First-principles data

CsKSe in P4/nmm, no. 129 | HSE | theoretical band gap: 2.89 eV
CdAg in R-3m, no. 166 | HSE | theoretical band gap: 0.00 eV; vs experimental value: CdAg (Pm-3m): band gap = 0 eV (metallic, no gap)
B1 hafnium nitride, +2.4% strain applied along the [111] axis | r²SCAN | theoretical band gap: 0.00 eV; vs experimental value: unstrained HfN (Fm-3m): band gap = 0 eV (a metal, no gap)
CaMgCd2O4 in Cmmm, no. 65 | GGA-PBEsol | theoretical band gap: 0.41 eV
barium zincate in P3121, no. 152, -2.4% strain applied along the [0001] axis | DD-r2SCANH | theoretical band gap: 5.12 eV
Ga6P2AsSb3 in P3m1 | r2SCAN+D3(BJ) | theoretical band gap: 0.00 eV
ordered Zn0.5Cd0.5SnSb2 in I-4, no. 82 | r²SCAN | theoretical band gap: 0.00 eV
HfPd2 in P6/mmm, no. 191 | LDA | theoretical band gap: 0.00 eV